Computed values

[r²SCAN] Ag3PS4 in I-42m: volume = 21.6 Å³/atom [measured: Ag3PS4 (Pmn21): volume = 21.32 Å³/atom (diffraction)]
[GGA-PBE] Cs4S4Sn in P-43m, +0.75% uniaxial strain along [110]: density = 3.568 g/cm³, mean distance to the nearest neighbour = 2.930 Å, shortest distance from S to its first shell of neighbours = 2.438 Å, longest distance from S to its first shell of neighbours = 2.439 Å, mean transverse strain = -0.236 %
[GFN1-xTB (tight binding)] MoSe4W, freestanding sheet, +2% biaxial strain in its plane: energy relative to the unstrained cell = 8.279 meV/atom, mean in-plane stress, positive in tension = 2.013 N/m
[GGA-PBEsol] H3Na2 in R-3c: volume = 13.2 Å³/atom
[LDA (VWN)] B4Fe2Mo in Immm: magnetic moment = 0.18 μB/atom
[PBE+D3(BJ)] HfN2Pb in P3m1: lowest optical phonon at the zone centre (negative if imaginary) = 51.87 cm⁻¹
[GGA-PBEsol] Al3S4 in Fd-3m, +3.38% shear strain between [001] and [110]: computed band gap = 0.00 eV
[GGA-PBE] PbFCl-type CaClF, +1.2% biaxial strain in the (100) plane: electron effective mass = 0.73 m_e
[DFT-LDA] 1T-Se2Sn in P-3m1: computed band gap = 0.16 eV [measured: band gap = 1.03 eV (n-type)]
[GGA-PBEsol] zinc-blende ZrC in F-43m: density = 5.337 g/cm³, mean distance to the nearest neighbour = 2.185 Å, lattice constant a = 5.046 Å, mean distance from the Zr site to its 4 nearest neighbours = 2.185 Å [measured: ZrC (Fm-3m): density = 6730 kg/m³, or 6.73 g/cm³]
[GGA-PBEsol] Ga8GeO16Sn in P-1, -1% biaxial strain in the (010) plane: computed smallest direct gap = 2.273 eV
[GGA-PBEsol] BaHfO6SrTi in F-43m, -2.25% biaxial strain in the (001) plane, other dimensions held: computed smallest direct gap = 2.517 eV
[TPSS] GeO8SiSn2 in Pmmm: computed smallest direct gap = 1.259 eV
[MACE-MPA-0 (machine-learned potential)] Si4Ta3Zr in Pmm2 (remark: doubtful: it relaxed to a cell whose proportions differ from the given one's by over 8%): formation energy = -0.30 eV/atom
[GGA-PBE] Pr2CrSbAs in P63/mmc: formation energy = -0.77 eV/atom
[SevenNet-l3i5 (machine-learned potential)] BaHfO2F2 in R3m: formation energy = -3.45 eV/atom
[HSEsol] In3NaP4Sr in P-43m: computed smallest direct gap = 0.805 eV
[GGA-PBE] Ag4Li2PbZn in R-3m, -1.2% biaxial strain in the (0001) plane: volume = 17.7 Å³/atom
[GGA-PBE] Ge3P4 in P63/m: shear modulus (Hill average) = 17.82 GPa, Young's modulus (Hill average) = 47.65 GPa, elastic constant C11 = 69.73 GPa, elastic constant C12 = 36.72 GPa, elastic constant C13 = 33.51 GPa, elastic constant C33 = 95.18 GPa
[PBE+D3(BJ)] GaNaSSe in P3m1: density = 3.329 g/cm³, mean distance to the nearest neighbour = 2.538 Å, lattice constant a = 3.734 Å, lattice constant c = 16.84 Å, mean distance from the Na site to its 4 nearest neighbours = 2.838 Å
[GGA-PBEsol] WCu in R-3m: volume = 13.9 Å³/atom
[GGA-PBE] cubic CdSe in F-43m: volume = 29.9 Å³/atom [measured: CdSe (P63mc): volume = 28.05 Å³/atom (diffraction)]
[GGA-PBEsol] Bi2Br9Cs3 in P-3m1, +3% uniaxial strain along [1-100]: lattice constant a = 8.076 Å, lattice constant c = 9.727 Å, density = 4.730 g/cm³, mean distance to the nearest neighbour = 3.024 Å, shortest distance from Cs to its first shell of neighbours = 3.841 Å, longest distance from Cs to its first shell of neighbours = 4.139 Å [measured: unstrained Bi2Br9Cs3 (P-3m1): density = 4.65 g/cm³; unstrained Bi2Br9Cs3 (layered vacancy-ordered triple perovskite, P-3m1): a = 7.985 Å (powder XRD)]
[PET-OMat-S (machine-learned potential)] Co5Ge3Ni2Si in P-6m2: volume = 12.1 Å³/atom